First-principles data

| Formula | Space group | measured | Method | Calculated band gap [eV] |
|---|---|---|---|---|
| orthorhombic MgGeN2 | Pna21 | MgGeN2 (Pna21): band gap = 4.28 eV (film, optical transmittance) | evGW0 | 4.87 |